Computed values

| formula | symmetry | system | functional | remark | result | experimental value |
|---|---|---|---|---|---|---|
| orthorhombic B₄PAsSb₂ | Pmm2 | - | HISS | - | cell volume per atom 14.9 Å^3/atom | - |
| orthorhombic YTaN₂O | Fmm2 | lattice fixed to that of LaTaN₂O | B3PW91 | - | calculated band gap Eg 2.61 eV | unstrained YTaN2O (alloy, Pnma): band gap = 2.1 eV (diffuse reflectance) |
| monoclinic Al₃InAsSb₃ | Cm | - | r²SCAN | - | heat of formation -0.32 eV atom⁻¹ | - |
| tetragonal Rb₂MgI₂Cl₂ | I4/mmm | - | r2SCAN+D3(BJ)-ATM | - | calculated band gap Eg 4.12 eV | - |
| rhombohedral ScZnAlO₄ | R3m | - | GGA-PBEsol | - | cell volume per atom 10.7 Å^3/atom | - |
| Na2BaSrAs2 | P-4m2 | - | HISS | without LO-TO splitting | maximum zone-center phonon frequency (no LO-TO splitting) 182 cm^-1 | - |
| InSeO3F | P21/m | - | r²SCAN | - | effective mass of electrons 0.58 mₑ | - |
| monoclinic InGa₂BAsP₃ | Cm | - | HSE | doubtful | effective mass of electrons 0.21 mₑ | - |